formula & symmetry & method & remark & volume [Å³ per atom] & lab value \\
\hline
half-Heusler ScAuSn & F-43m & PET-MAD-S 1.6 (machine-learned potential) & - & 22.5 & volume = 22.04 Å³/atom (diffraction) \\
La$_4$MnFe$_3$Si$_4$ & I-42m & PBEsol & - & 19.3 & - \\
ZrTiS$_4$ & Cmmm & GFN1-xTB (tight binding) & doubtful: it relaxed to a cell whose proportions differ from the given one's by over 8% & 20.3 & - \\
Co$_2$Cu$_2$Al & Imm2 & EAM (force field) & doubtful: it relaxed to a cell whose proportions differ from the given one's by over 8% & 12.5 & - \\
Pb$_3$Zr$_2$TiO$_9$ & Cm & PBE & - & 14.3 & - \\
ScGa$_2$Al$_3$N$_6$ & C2/m & PET-OMat-S (machine-learned potential) & - & 9.4 & - \\
Gd$_4$Lu$_3$ScO$_{12}$ & P-1 & SevenNet-l3i5 (machine-learned potential) & - & 13.6 & - \\
HfTi$_3$O$_8$ & I-42m & PBE+U & - & 10.6 & - \\
Co$_3$Si$_2$ & P-6m2 & MACE-MPA-0 (machine-learned potential) & - & 12.0 & - \\
ReO$_3$ & R-3m & r²SCAN & - & 13.3 & ReO3 (Pm-3m): volume = 13.02 Å³/atom (diffraction) \\
PtAu & P4/mmm & r²SCAN & - & 16.3 & - \\
Al$_3$GaP$_4$ & P-43m & PBE & - & 20.9 & - \\